First-principles data

compound; space group; experiment; functional; lattice parameter a [angstrom]; b-axis lattice constant [angstrom]; cell length c [angstrom]
Sr3SiO; Pnma; a = 7.12, b = 10.07, c = 7.12 Å (powder X-ray diffraction, on the paper's own axes); r²SCAN; 7.140; 10.09; 7.124
Pb5ZnS5Te; P1, No. 1; -; r²SCAN; 4.222; 6.808; 12.30